Simulation summary

Task: estimate the LDA result for SnSi2O6 [#5] (with the lattice vectors of GeSi2O6).
Answer: computed smallest direct gap 3.383 eV

Q: What does HSE06@PBE give for TaLuO4 [#115] (at a pressure of 4.5 GPa)?
A: The computed smallest direct gap is 5.177 eV.

Q: What does r2SCAN give for CdSbS2Br [#12] (-3% uniaxial strain parallel to [100])?
A: The computed smallest direct gap is 1.848 eV.

Task: estimate the MS2 result for beta-Ge3N4 [#176].
Answer: computed smallest direct gap 2.116 eV

Q: What does r2SCAN+SOC give for ScBN2 [#160] (with the lattice vectors of InBN2)?
A: The computed smallest direct gap is 2.961 eV.

Task: estimate the PBE0 result for C [#227] (at a pressure of 4 GPa).
Answer: computed smallest direct gap 7.866 eV
As measured, C (diamond, Fd-3m) at ambient pressure has a smallest direct gap of 7.3 eV (Γ25'v to Γ15c).

Task: estimate the PBE result for InScN2 [#123].
Answer: computed smallest direct gap 0.653 eV

Q: What does PBE0@PBE give for Al2BiLaO6 [#123]?
A: The computed smallest direct gap is 5.302 eV.

Q: What does HSE06@PBE give for Na2GeO3 [Cmc21] (at 15 GPa)?
A: The computed smallest direct gap is 5.543 eV.

Q: What does HSEsol give for antiperovskite PbCa3O?
A: The computed smallest direct gap is 0.320 eV.

Task: estimate the r2SCAN result for Pb8STe7 [#47].
Answer: computed smallest direct gap 0.687 eV

Q: What does GW (G0W0 from PBE) give for Al3GaN4 [#156] (+3% equibiaxial strain in (0001), other strain components zero)?
A: The computed smallest direct gap is 4.334 eV.
Measurements on Al0.75Ga0.25N (alloy, wurtzite, P63mc) find a band gap of 5.25 eV (film, 300 K, deep-UV photoluminescence).